{"formula": "orthorhombic Sr5In2Bi6 intermetallic", "sg": "Pbam, no. 55", "xc": "r²SCAN+rVV10", "electric field gradient (EFG) V_zz at indium nuclei [×10²¹ V/m²]": 7.19, "η of the EFG at In": 0.30, "size of the In NMR quadrupolar coupling C_Q [MHz]": 134, "highest-frequency In NQR line [MHz]": 22.2}
{"formula": "orthorhombic Ca1 Mn2 O12 Sr3 Ti2", "sg": "Cmm2, no. 35", "xc": "r²SCAN+U", "E_above_hull [meV atom⁻¹]": 28, "crystal density [g/cm^3]": 5.14}
{"formula": "monoclinic Cs2Tl3Br5 (cesium thallium bromide)", "sg": "C2/m, no. 12", "xc": "r²SCAN+rVV10", "DOS effective mass m_d* of the conduction band [m_e]": 1.7, "CB effective density of states at 300 K [per cm³]": 5.5e+19, "energy separation between the two lowest conduction bands [eV]": 0.34, "hole effective mass [m_e]": 2.3, "m_h* (DOS) [m_e]": 3.7, "VB effective density of states at 300 K [per cm³]": 1.8e+20}
{"formula": "tetragonal P2 S8 Sr1 Th1", "sg": "P4_2/mbc, no. 135", "xc": "r²SCAN+rVV10", "bulk modulus B_0 [GPa]": 34}
{"formula": "orthorhombic AgSCN", "sg": "Pnnm", "xc": "HSE06 hybrid DFT", "calculated direct gap E_g^dir [eV]": 3.55, "calculated band gap in the presence of spin-orbit coupling [eV]": 3.52, "observed": "AgSCN (C2/c): band gap 3.4 eV (powder, nanostructure, diffuse reflectance)"}
{"formula": "tetragonal Sr2Ag4BiSb3 (strontium silver bismuth antimonide)", "sg": "P-4m2, no. 115", "xc": "r²SCAN+rVV10", "occupation n_4d per Ag atom": 9.8, "occupied Ag 4d band center relative to the Fermi level [eV]": -5.10, "occupation n_6s per Bi atom": 1.9, "occupied Bi 6s band center relative to the Fermi level [eV]": -11.17, "occupation n_6p per Bi atom": 3.6, "occupied Bi 6p band center relative to the Fermi level [eV]": -3.19}
{"formula": "Mg2AlTi3S8", "sg": "R-3m", "xc": "r2SCAN meta-GGA", "Al magnetic moment [μB]": 0.04}
{"formula": "La2Rh3ZnAs4", "sg": "P-4m2", "xc": "r2SCAN meta-GGA", "DOS at the Fermi level [per eV per atom]": 0.38}
{"formula": "tetragonal AgHgF4 (silver mercury fluoride)", "sg": "I4/mcm, no. 140", "xc": "r2SCAN meta-GGA", "volume [Å³/atom]": 14}
{"formula": "W2NCl8", "sg": "P-1", "xc": "r²SCAN+U+rVV10", "11 component of the elastic stiffness tensor in Voigt notation [GPa]": 26.3, "12 component of the elastic stiffness tensor in Voigt notation [GPa]": 1.2, "13 component of the elastic stiffness tensor in Voigt notation [GPa]": 7.8, "22 component of the elastic stiffness tensor in Voigt notation [GPa]": 26.4, "23 component of the elastic stiffness tensor in Voigt notation [GPa]": 9.9, "33 component of the elastic stiffness tensor in Voigt notation [GPa]": 64.8}
{"formula": "tetragonal Y5Ru4Sn intermetallic", "sg": "P4/mmm, no. 123", "xc": "r2SCAN meta-GGA", "average Bader volume of Y [Å3]": 15.0, "average Bader volume of Ru [Å3]": 25.5, "average Bader volume of Sn [Å3]": 32.6}
{"formula": "Pt4AgBi", "sg": "F-43m", "xc": "r2SCAN meta-GGA", "average Bader charge of Pt [e]": -0.35, "average Bader charge of Ag [e]": 0.31, "average Bader charge of Bi [e]": 1.07}
{"formula": "C16H15ClN2O2S", "sg": "P-1", "xc": "r²SCAN+rVV10 shifted to the HSE06 gap", "refractive index extrapolated to infinite wavelength": 1.84, "electronic contribution to the dielectric constant": 3.38, "n(589 nm)": 1.90, "Δn(λ → ∞)": 0.269, "birefringence at 589 nm": 0.314, "constringence": 18}
{"formula": "monoclinic Tl3Ho2ScS6 (thallium holmium scandium sulfide)", "sg": "C2/m, no. 12", "xc": "r²SCAN+rVV10 shifted to the HSE06 gap", "refractive index extrapolated to infinite wavelength": 2.65, "electronic contribution to the dielectric constant": 7.05, "n(589 nm)": 2.86, "Δn(λ → ∞)": 0.105, "birefringence at 589 nm": 0.141, "threshold energy for direct absorption of 1 per micrometer [eV]": 2.96}
{"formula": "Ca4Pd3Sb8", "sg": "P-4m2", "xc": "r²SCAN+rVV10", "hyperbolic window width [eV]": 0.00, "avg. Im ε_inter for λ from 800 to 2500 nm": 38}
{"formula": "tetragonal CuMg30ZnO32 (copper magnesium zinc oxide)", "sg": "P4/mmm, no. 123", "xc": "r²SCAN+U", "Cu–O nearest-neighbor distance [angstrom]": 2.01, "Mg–O nearest-neighbor distance [angstrom]": 2.05, "Zn–O nearest-neighbor distance [angstrom]": 2.11}
{"formula": "triclinic C8H8N8S2Zn", "sg": "P-1, no. 2", "xc": "r²SCAN+rVV10", "DOS effective mass m_d* of the conduction band [m_e]": 7.6, "CB effective density of states at 300 K [per cm³]": 5.2e+20, "energy separation between the two lowest conduction bands [eV]": 0.02, "hole effective mass [m_e]": 19, "m_h* (DOS) [m_e]": 11, "VB effective density of states at 300 K [per cm³]": 9.4e+20}
{"formula": "tetragonal La2InGa2 intermetallic", "sg": "P4/mbm, no. 127", "xc": "r2SCAN meta-GGA", "avg. Im ε_inter for λ from 800 to 2500 nm": 36}
{"formula": "tetragonal As1 Fe1 O6 V1", "sg": "P4_2nm, no. 102", "xc": "r²SCAN+U", "bulk modulus B_0 [GPa]": 239}
{"formula": "hexagonal Cs2K3AuP2 (cesium potassium gold phosphide)", "sg": "P6_3/mmc, no. 194", "xc": "HSE06 hybrid DFT", "calculated E_gap [eV]": 1.0}
{"formula": "Nb5Al2C3", "sg": "R-3m", "xc": "r2SCAN meta-GGA", "ε′(633 nm)": 4.7, "ε_2 at 633 nm": 26}
{"formula": "Tl3BiSc2Se6", "sg": "C2/m", "xc": "r²SCAN+rVV10", "hole effective mass perpendicular to the ab plane [m_e]": 0.18, "hole effective mass along the b axis [m_e]": 0.47, "hole effective mass along the a axis [m_e]": 0.48}
{"formula": "monoclinic In1 O24 P6 Sb3", "sg": "Pc, no. 7", "xc": "r2SCAN meta-GGA", "volume [Å³/atom]": 13}
{"formula": "monoclinic Ba1 O8 P2 Rh1", "sg": "C2/m, no. 12", "xc": "r2SCAN meta-GGA", "electric field gradient (EFG) V_zz at phosphorus nuclei [×10²¹ V/m²]": -2.41, "η of the EFG at P": 0.04}